First-principles data

| Compound | Space group | Case | Method | Volume [Å³/atom] | measured |
|---|---|---|---|---|---|
| Au4Ga | I-42m | - | PET-OMat-S (machine-learned potential) | 19.3 | - |
| cubic V₇Co | Pm3̄ | - | MACE-MPA-0 (machine-learned potential) | 12.8 | - |
| tetragonal ZnLi₂SiTe₄ | I4̄2m | - | DFT (PBEsol) | 28.3 | - |
| Ta8Cr | I4/mmm | - | DFT (r2SCAN) | 17.3 | - |
| orthorhombic vanadium dioxide | Pbcn | - | vdW-DF | 10.2 | VO2 (P21/c): volume = 9.84 Å³/atom (diffraction) |
| rock-salt GeS | Fm-3m | - | rev-vdW-DF2 | 19.8 | GeS (Pnma): volume = 20.48 Å³/atom (diffraction) |
| trigonal InGeTe₃ | P3̄1m | biaxial ε_∥ = -0.5%, (0001) plane | r²SCAN+rVV10 | 31.8 | - |
| triclinic RbSeO₄ | P1̄ | - | MACE-MPA-0 (machine-learned potential) | 19.8 | - |
| triclinic InGaB₂P₄ | P1 | - | MACE-MPA-0 (machine-learned potential) | 16.8 | - |
| hexagonal tungsten carbide | - | ε_[11̄00] = +2.4%, uniaxial | DFT (PBEsol) | 10.4 | unstrained WC (P-6m2): volume = 10.38 Å³/atom (diffraction) |
| MgCdHg2Se4 | P3m1 | -2% biaxial strain in the (0001) plane | SOGGA | 27.3 | - |
| tetragonal TiPdNi₂Ge₂ | P4mm | - | hybrid DFT (HSE06) | 13.9 | - |